| Formula | Space group | Case | Theory | Remark | Result | expt. |
|---|---|---|---|---|---|---|
| CsCl-type CsH | #221 | - | r2SCAN | - | volume 27.8 Å³ per atom | CsH (Fm-3m): volume 32.40 Å³/atom (diffraction) |
| PdRu | #166 | - | SevenNet-0 (machine-learned potential) | - | volume 14.7 Å³ per atom | - |
| SnNaN | #186 | - | GW (G0W0 from LDA) | - | computed band gap 1.72 eV | - |
| V4C2AsCl | P-6m2 | - | LAK | - | density of states within about 0.2 eV of the Fermi energy 0.846 states/eV per atom | - |
| Zr$_{2}$Ba$_{2}$SSe$_{5}$ | #38 | - | PBE | - | volume 28.7 Å³ per atom | - |
| TiWAs2 | Imm2 | -1% biaxial strain in the (010) plane | optB88-vdW | - | lowest optical phonon frequency at Γ (imaginary shown as negative) 132.5 cm⁻¹ | - |
| B$_{2}$NSb | #38 | - | r2SCAN | - | density of states within about 0.4 eV of the Fermi energy 0.339 states/eV per atom | - |
| Ba2ZrTiO6 | Fm-3m | +1.5% uniaxial strain along [110], other dimensions held | PET-OMat-S+D3(BJ) (machine-learned potential) | without LO-TO splitting | ω$_{max}$(Γ) 749 cm⁻¹ | - |
| MnCaTe$_{2}$ | #12 | uniaxial [010] strain of -0.75% | PBE | - | computed band gap 0.55 eV | - |
| CSiO$_{4}$ | #216 | - | PBEsol | - | incompressibility 184 GPa | - |
| Co$_{3}$Te$_{4}$ | #227 | +1% equibiaxial strain in (001) | PBE | - | volume 21.2 Å³ per atom | - |
| YbMn$_{2}$SbBi | #156 | uniaxial [0001] strain of +1.6% | PBEsol | 4f moments left out | largest local magnetic moment (spin contribution) 3.721 μ_B; strain energy 0.928 meV/atom; σ$_{uniaxial}$ (tensile > 0) 0.758 GPa | unstrained YbMn2SbBi (alloy, P-3m1): ordered moment 3.5 μB (for Mn, 2 K, neutron diffraction) |
| Al$_{2}$Mn$_{3}$La$_{3}$C$_{2}$ | #115 | - | PBEsol | - | magnetic moment per atom 0.70 μB/atom | - |
| GaScN$_{2}$ | #156 | - | PET-OMAD-S (machine-learned potential) | without LO-TO splitting | ω$_{max}$(Γ) 624 cm⁻¹ | - |
| fluorite-type CoSi$_{2}$ | - | -1% equibiaxial strain in (001) | GFN1-xTB (tight binding) | - | strain energy 1.390 meV/atom; mean in-plane stress σ$_{∥}$ (positive = tensile) -1.597 GPa | - |
| W2MoSi6 | C222 | -3% biaxial strain in the (010) plane | PBEsol | without LO-TO splitting | ω$_{max}$(Γ) 470 cm⁻¹ | - |